Simulation summary

formula & symmetry & case & experiment & method & remark & result \\
\hline
RhCo3 & P-6m2 & on the lattice of FeCo3 & - & PBEsol+SOC & - & D(E) averaged from about 0.2 eV below to about 0.2 eV above E_F 1.197 states/eV per atom; maximum spin magnetic moment on a single atom 1.588 μB; maximum absolute site-resolved orbital moment m_orb 0.066 μB \\
Au₆GaZn & Cmmm, no. 65 & - & - & PBEsol & - & D(E) averaged from about 0.2 eV below to about 0.2 eV above E_F 0.290 states/eV per atom \\
ordered Sn₀.₅Ge₀.₅GaP₂ & Fmm2, no. 42 & - & - & r2SCAN & - & D(E) averaged from about 0.2 eV below to about 0.2 eV above E_F 0.242 states/eV per atom \\
TiAg2Al5 & I4/mmm & - & - & r²SCAN+rVV10 & - & D(E) averaged from about 0.2 eV below to about 0.2 eV above E_F 0.237 states/eV per atom \\
AsCuNb₆P & P6̄, no. 174 & +2.4% biaxial strain in (0001), no Poisson relaxation & - & OFR2 & - & D(E) averaged from about 0.2 eV below to about 0.2 eV above E_F 0.908 states/eV per atom \\
SeSnTe & C2/m, no. 12 & +1% (100) biaxial strain & - & LDA & doubtful: the average over energy may be far from the value at the Fermi level itself, and can even change the other way & D(E) averaged from about 0.2 eV below to about 0.2 eV above E_F 0.425 states/eV per atom \\
CGaNb₂ MAX phase & - & uniaxial [112̄0] strain of +1.6% & - & r2SCAN & - & D(E) averaged from about 0.2 eV below to about 0.2 eV above E_F 0.430 states/eV per atom; strain energy 2.786 meV/atom; σ (uniaxial, tension positive) 3.845 GPa \\
Au & R-3m & - & - & PBEsol & - & D(E) averaged from about 0.2 eV below to about 0.2 eV above E_F 0.288 states/eV per atom; ⟨v_F⟩ 12.71 10⁵ m/s \\
C₃Pb₃Si₂ & Fmm2, no. 42 & - & - & r2SCAN & - & D(E) averaged from about 0.2 eV below to about 0.2 eV above E_F 0.569 states/eV per atom \\
NbMo4PtAl2 & Pm & - & - & PBEsol & - & D(E) averaged from about 0.2 eV below to about 0.2 eV above E_F 0.642 states/eV per atom \\
Zr2Ir3CuSi4 & P-4m2 & - & - & HSE06 & - & D(E) averaged from about 0.2 eV below to about 0.2 eV above E_F 0.326 states/eV per atom \\
MgZr3C & Pm-3m & - & - & WC & - & D(E) averaged from about 0.2 eV below to about 0.2 eV above E_F 0.555 states/eV per atom \\
Nb₂PdS₆ & C2/m, no. 12 & - & - & rVV10 & - & D(E) averaged from about 0.2 eV below to about 0.2 eV above E_F 0.173 states/eV per atom \\
Ag₃Cu₃In₂Sn₂ & Pm, no. 6 & - & - & r2SCAN & - & D(E) averaged from about 0.2 eV below to about 0.2 eV above E_F 0.327 states/eV per atom \\
Au₅BaZn & I4̄m2, no. 119 & - & - & HSE06 & - & D(E) averaged from about 0.2 eV below to about 0.2 eV above E_F 0.322 states/eV per atom \\
Fe₂RuSc₃Si₃ & Amm2, no. 38 & -3.6% (001) biaxial strain & - & PBEsol & - & D(E) averaged from about 0.2 eV below to about 0.2 eV above E_F 0.411 states/eV per atom; DOS spin polarization near E_F 18.75 %; maximum spin magnetic moment on a single atom 0.241 μB; strain energy 34.79 meV/atom; average of the two in-plane principal stresses (tension taken as positive) -10.93 GPa \\
CoMnSn & I4mm, no. 107 & - & - & PBEsol+SOC & - & D(E) averaged from about 0.2 eV below to about 0.2 eV above E_F 1.024 states/eV per atom; maximum spin magnetic moment on a single atom 3.109 μB; maximum absolute site-resolved orbital moment m_orb 0.072 μB \\
AgMo & Pm3̄m, no. 221 & - & - & PBEsol & - & D(E) averaged from about 0.2 eV below to about 0.2 eV above E_F 1.343 states/eV per atom; ⟨v_F⟩ 4.055 10⁵ m/s; structural energy difference relative to the Pmma form 453.9 meV/atom \\
Al₃CoHf₂ & Cmmm, no. 65 & lattice parameters set to Ti₂CoAl₃ values & - & vdW-DF-C09 & - & D(E) averaged from about 0.2 eV below to about 0.2 eV above E_F 0.721 states/eV per atom \\
Co & Fm-3m & -3% uniaxial strain along [001], other dimensions held & Co (cubic close-packed (fcc), nanocrystalline, Fm-3m): ordered moment = 1.8 μB (film, 21.6 nm, for Co, 300 K, SQUID magnetometry) & WC & - & D(E) averaged from about 0.2 eV below to about 0.2 eV above E_F 1.130 states/eV per atom; ⟨v_F⟩ 3.772 10⁵ m/s; DOS spin polarization near E_F -70.69 %; maximum spin magnetic moment on a single atom 1.630 μB \\
ordered Ba₀.₅Sr₀.₅Sn₂ & P2/m, no. 10 & - & - & BEEF-vdW & - & D(E) averaged from about 0.2 eV below to about 0.2 eV above E_F 0.082 states/eV per atom \\
CoIr₃ & Pm3̄m, no. 221 & +2.4% biaxial strain in (001), no Poisson relaxation & - & PBEsol & - & D(E) averaged from about 0.2 eV below to about 0.2 eV above E_F 1.538 states/eV per atom; ⟨v_F⟩ 3.758 10⁵ m/s; strain energy 36.21 meV/atom; average of the two in-plane principal stresses (tension taken as positive) 17.27 GPa \\
AlLaPd₄ & Cmmm, no. 65 & - & - & r²SCAN-L & - & D(E) averaged from about 0.2 eV below to about 0.2 eV above E_F 0.330 states/eV per atom \\
S₃SeWZr & Pm, no. 6 & uniaxial [001] strain of +4.5% & - & LDA & - & D(E) averaged from about 0.2 eV below to about 0.2 eV above E_F 0.668 states/eV per atom \\
Mn₂V & I4/mmm, no. 139 & - & - & LDA & - & D(E) averaged from about 0.2 eV below to about 0.2 eV above E_F 1.136 states/eV per atom; ⟨v_F⟩ 3.218 10⁵ m/s \\
FeTi2Si2 & C2/m & -3% biaxial strain in the (001) plane & - & AM05 & - & D(E) averaged from about 0.2 eV below to about 0.2 eV above E_F 0.521 states/eV per atom \\
CCo₂ & Pnnm, no. 58 & under uniaxial strain of +1.6% in the [001] direction, other dimensions fixed & - & LDA & - & D(E) averaged from about 0.2 eV below to about 0.2 eV above E_F 0.964 states/eV per atom \\
Ga₃LaZn & I4̄m2, no. 119 & shear strain of +5.4% between the [100] and [001] directions & - & PBEsol & - & D(E) averaged from about 0.2 eV below to about 0.2 eV above E_F 0.257 states/eV per atom; strain energy 5.204 meV/atom; stress in shear 2.184 GPa \\
YAg & Cmcm & - & - & r2SCAN & - & D(E) averaged from about 0.2 eV below to about 0.2 eV above E_F 0.838 states/eV per atom; ⟨v_F⟩ 3.496 10⁵ m/s \\
B₄MgMn₂W & Pmmm, no. 47 & - & - & rev-vdW-DF2 & - & D(E) averaged from about 0.2 eV below to about 0.2 eV above E_F 0.553 states/eV per atom \\
ScZrSnN & P-6m2 & on the lattice of ScTiSnN & - & PBEsol & - & D(E) averaged from about 0.2 eV below to about 0.2 eV above E_F 0.301 states/eV per atom \\
Ta2Mn3Al & Cmmm & +2.4% biaxial strain in the (001) plane & - & r2SCAN & - & D(E) averaged from about 0.2 eV below to about 0.2 eV above E_F 0.485 states/eV per atom; DOS spin polarization near E_F -81.54 %; maximum spin magnetic moment on a single atom 1.143 μB \\